Computed values

With DD-r2SCANH, we obtain for ilmenite-type zinc metatitanate (space group R-3) a calculated widest gap in the density of states around EF of 5.244 eV and a calculated HOMO-LUMO gap of 5.244 eV. Experiment gives ZnTiO3 (R-3) a band gap of 3.06 eV. Calculations on tetragonal cadmium thiochromite (space group I4_1/amd) with r2SCANh yield a calculated widest gap in the density of states around EF of 1.980 eV, a calculated HOMO-LUMO gap of 1.980 eV and a maximum site-projected spin moment of 3.111 μB. As measured, CdCr2S4 (normal cubic spinel, Fd-3m) has an ordered moment of 3 μB (single crystal, for Cr, 2 K, SQUID magnetometry). As measured, CdCr2S4 (spinel, Fd-3m) has an optical gap of 1.57 eV (optical measurements). With HISS, we obtain for substitutional As on the Se site (As_{Se}) in orthorhombic ScAuSnS2Se (space group Cmcm) (1 out of 6) a calculated widest gap in the density of states around EF of 0.536 eV and a calculated HOMO-LUMO gap of 0.000 eV. Calculations on Ba4PdP2 (space group I-42d) with r2SCAN meta-GGA yield a calculated widest gap in the density of states around EF of 0.839 eV and a calculated HOMO-LUMO gap of 0.839 eV.